First-principles data

Calculations on Bi2Te2SeS (P-1) with PBEsol+D3(BJ) (remark: doubtful: it includes the strain energy of another functional's geometry) yield a formation energy from the elements of -0.24 eV/atom. With DFT-HSE06, we obtain for ZrPtIn (P-62m) a formation energy from the elements of -0.98 eV/atom. With DFT-r2SCAN, we obtain for BeZn2SeTe2 (P6_3mc) a formation energy from the elements of -0.61 eV/atom. Calculations on Ag2GaAl2 (P2/m) with DFT-r2SCAN yield a formation energy from the elements of 0.13 eV/atom. With revTPSS, we obtain for MgYIr2In2 (P-3m1) a formation energy from the elements of -0.37 eV/atom. With r2SCAN+SOC, we obtain for Ga4NAs2P (R3m) a formation energy from the elements of -0.28 eV/atom. Calculations on Cs3AgO2 (Ibam) with r2SCAN+D3(BJ) (remark: doubtful: it includes the strain energy of another functional's geometry) yield a formation energy from the elements of -0.98 eV/atom. With DFT-r2SCAN, we obtain for RhCdAuZn3 (I4/mmm) a formation energy from the elements of -0.24 eV/atom. With vdW-DF-cx, we obtain for ordered Mg0.25Zn0.75S (P3m1) a formation energy from the elements of -1.14 eV/atom. Calculations on Mg3BN3 (P6_3/m) with PET-OMat-S (machine-learned potential) yield a formation energy from the elements of -0.89 eV/atom. With DFT-PBEsol, we obtain for Cs2NaInI4 (P2/m) a formation energy from the elements of -1.32 eV/atom. Calculations on RbCuS (I4/mmm) with DFT (LDA) (remark: doubtful: it includes the strain energy of another functional's geometry) yield a formation energy from the elements of -0.72 eV/atom. In experiments on AgTi (P4/nmm), the formation enthalpy is -3.199 kJ/mol (powder, direct synthesis calorimetry). With optB88-vdW, we obtain for AgTi (P-6m2) a formation energy from the elements of 0.02 eV/atom. With PET-MAD-S 1.6 (machine-learned potential), we obtain for Ag5BiF8 (C2/m) a formation energy from the elements of -1.52 eV/atom. With DFT-HSE06, we obtain for Mg2Hg2SSe3 (P3m1) a formation energy from the elements of -0.86 eV/atom. Calculations on ordered MgS0.8Te0.2 (R3m) with DFT-HSE06 yield a formation energy from the elements of -1.43 eV/atom.